Calculated properties

OFR2 gives MoNbC2 (space group P-62m, hexagonal) (remark: doubtful: it includes the strain energy of another functional's geometry) a formation energy from the elements of -0.3 eV atom⁻¹.
rMS-RPBEl gives HfAu4 (space group I4/mmm) (remark: doubtful: it includes the strain energy of another functional's geometry) a formation energy from the elements of -0.4 eV atom⁻¹.
rev-vdW-DF2 gives Sn3PtS6Se2 (space group C2/m) a formation energy from the elements of -0.5 eV atom⁻¹.
GGA-PBEsol gives Cu2NiRh3 (space group P4mm, tetragonal) a formation energy from the elements of 0.1 eV atom⁻¹.
r²SCAN predicts that Ni4Ag5Cu (space group P4/mmm) has a formation energy from the elements of 0.3 eV atom⁻¹.
PET-OMat-S (machine-learned potential) gives ZnCN2 (space group P63/mmc) a formation energy from the elements of -0.1 eV atom⁻¹.
PET-OMAD-S (machine-learned potential) predicts that RhHfGe (space group Pnma, orthorhombic) has a formation energy from the elements of -0.9 eV atom⁻¹.
LDA gives Cu2CoSc3 (space group P4/mmm, tetragonal) (remark: doubtful: it includes the strain energy of another functional's geometry) a formation energy from the elements of -0.3 eV atom⁻¹.
HSE06+D3(BJ) predicts that C24H12Cl6 (space group P-1, triclinic) (remark: doubtful: it includes the strain energy of another functional's geometry) has a formation energy from the elements of 0.1 eV atom⁻¹.
SevenNet-0 (machine-learned potential) gives Cu3BeS4 (space group P-43m, cubic) a formation energy from the elements of -0.4 eV atom⁻¹.
LDA predicts that Mg3Rh2 (space group P-3m1, trigonal) (remark: doubtful: it includes the strain energy of another functional's geometry) has a formation energy from the elements of -0.3 eV atom⁻¹.
r²SCAN gives Ag3SiTe4 (space group I-42m) (remark: doubtful: it includes the strain energy of another functional's geometry) a formation energy from the elements of -0.1 eV atom⁻¹.
HSE predicts that Al4Mo (space group I4/m, tetragonal) has a formation energy from the elements of -0.2 eV atom⁻¹.
r²SCAN predicts that InAl3BSb5 (space group R3m) has a formation energy from the elements of 0.0 eV atom⁻¹.
HSE gives Al4Co5Ta (space group P4/mmm, tetragonal) (remark: doubtful: it includes the strain energy of another functional's geometry) a formation energy from the elements of -0.4 eV atom⁻¹.
SevenNet-0+D3(BJ) (machine-learned potential) gives PbCdCl6 (space group R-3, rhombohedral) a formation energy from the elements of -0.9 eV atom⁻¹.
HSE gives Sn4InNi2Au (space group P-3m1, trigonal) a formation energy from the elements of -0.2 eV atom⁻¹.
rSCAN predicts that NiPt5P (space group P4/mmm, tetragonal) (remark: doubtful: it includes the strain energy of another functional's geometry) has a formation energy from the elements of -0.2 eV atom⁻¹.
HSE06+D3(BJ) predicts that La2Na2NCl5 (space group I4/mmm, tetragonal) (remark: doubtful: it includes the strain energy of another functional's geometry) has a formation energy from the elements of -1.9 eV atom⁻¹.
LAK predicts that In3Ra2BaSi3H3 (space group R3, rhombohedral) (remark: doubtful: it includes the strain energy of another functional's geometry) has a formation energy from the elements of -0.4 eV atom⁻¹.
Measurements on FeLaO3 (Pnma) find a formation enthalpy of -1374 kJ/mol (298 K). TM predicts that cubic perovskite FeLaO3 (remark: doubtful) has a formation energy from the elements of -2.5 eV atom⁻¹.
r2SCAN+D3(BJ) gives ordered In0.6Al0.4As (space group R-3m, rhombohedral) (remark: doubtful: it includes the strain energy of another functional's geometry) a formation energy from the elements of -0.2 eV atom⁻¹.
rev-vdW-DF2 predicts that PtFeF6 (space group P-31c, trigonal) (ferromagnetic configuration) (remark: doubtful: it includes the strain energy of another functional's geometry) has a formation energy from the elements of -1.7 eV atom⁻¹.
r²SCAN gives Al8Ga4PtCoLa2 (space group I4/mmm, tetragonal) a formation energy from the elements of -0.7 eV atom⁻¹.
GGA-PBEsol predicts that NiPdCo2Fe4 (space group P4mm, tetragonal) has a formation energy from the elements of 0.0 eV atom⁻¹.
MS0 predicts that NiHfSr2O6 (space group P4/mmm, tetragonal) (remark: doubtful: it includes the strain energy of another functional's geometry) has a formation energy from the elements of -2.7 eV atom⁻¹.
GGA-PBEsol predicts that In4Au (space group I41/a, tetragonal) has a formation energy from the elements of -0.1 eV atom⁻¹.
TM predicts that LaNbCo4 (space group F-43m) has a formation energy from the elements of 0.1 eV atom⁻¹.
OFR2 gives FeCu2Al4 (space group R3m) (remark: doubtful: it includes the strain energy of another functional's geometry) a formation energy from the elements of -0.2 eV atom⁻¹.
HSE gives EuAuTeF (space group P4/nmm) a formation energy from the elements of -1.9 eV atom⁻¹.
LDA predicts that Hg2SrBaP2 (space group P-3m1, trigonal) has a formation energy from the elements of -0.7 eV atom⁻¹.
HSE gives BiBa4O6 (space group R-3c, rhombohedral) a formation energy from the elements of -2.2 eV atom⁻¹.